cesium calcium chromium chloride CsCaCrCl6 (P312)
functional: r²SCAN+U+rVV10
average volume per atom: 32 Å^3/atom

silver ruthenium bromide Ag3RuBr7 (Cm)
functional: r²SCAN+rVV10
average volume per atom: 26 Å^3/atom

Cu9Ag (Pmmm)
functional: DFT (r2SCAN)
average volume per atom: 12 Å^3/atom

Mn5Fe5Si6 (Amm2)
functional: DFT (r2SCAN)
average volume per atom: 12 Å^3/atom

Sc5Ag4Zn (P4/mmm)
functional: DFT (r2SCAN)
average volume per atom: 20 Å^3/atom

La-Ag compound LaAg2 (Imma)
functional: DFT (r2SCAN)
average volume per atom: 24 Å^3/atom

Y-Zr-Rh compound YZr3Rh4 (R-3m)
functional: DFT (r2SCAN)
average volume per atom: 19 Å^3/atom

Ti3NiIr2GaAl2 (Amm2)
functional: DFT (r2SCAN)
average volume per atom: 15 Å^3/atom

Y4SbTe3 (Pm-3m)
functional: r²SCAN+rVV10
average volume per atom: 29 Å^3/atom

CsCl-type CsI (Pm-3m)
functional: r²SCAN+rVV10
average volume per atom: 47 Å^3/atom
experiment: volume = 47.62 Å³/atom (diffraction)

K2Cu3Ge5O14 (P-1)
functional: r²SCAN+U
average volume per atom: 14 Å^3/atom

Hf-V-Mn compound HfVMn (Amm2)
functional: DFT (r2SCAN)
average volume per atom: 16 Å^3/atom